[WC] ordered Al₀.₂₅In₀.₇₅P (space group #215) (remark: doubtful: it includes the strain energy of another functional's geometry): formation energy = -0.3 eV/atom
[PET-MAD-S 1.6 (machine-learned potential)] MoPt2-type VPt₂: formation energy = -0.6 eV/atom; vs lab value: formation enthalpy = -111.6 kJ/mol, or -0.3856 eV/atom (direct synthesis calorimetry at 1473 K)
[r²SCAN] ordered K₀.₄Na₀.₆Cl (space group #139): formation energy = -2.1 eV/atom
[WC] titanium zirconium tin oxide Ti₂ZrSnO₈ (space group #82): formation energy = -2.8 eV/atom
[PET-OMat-S (machine-learned potential)] NaSc₃HgSb₂As₂ (space group #35): formation energy = -0.4 eV/atom
[LDA] Cd₂PbHg₃S₃Se₃ (space group #157): formation energy = -0.4 eV/atom
[MACE-MPA-0 (machine-learned potential)] Al2In2GaP3As2 (space group Pm): formation energy = -0.4 eV/atom
[PBEsol+D3(BJ)] MgZnGa₃AlO₈ (space group #160) (remark: doubtful: it includes the strain energy of another functional's geometry): formation energy = -2.3 eV/atom
[r²SCAN] ordered CdTe₀.₁₂₅Se₀.₈₇₅ (space group #156) (remark: doubtful: it includes the strain energy of another functional's geometry): formation energy = -0.7 eV/atom
[PBE] ordered Ta₀.₅Nb₀.₅Co₂ (space group #164): formation energy = -0.2 eV/atom
[SevenNet-l3i5 (machine-learned potential)] pyrochlore Lu₂Zr₂O₇: formation energy = -3.4 eV/atom
[PBEsol] manganese vanadium phosphide MnVP₂ (space group #31): formation energy = -0.8 eV/atom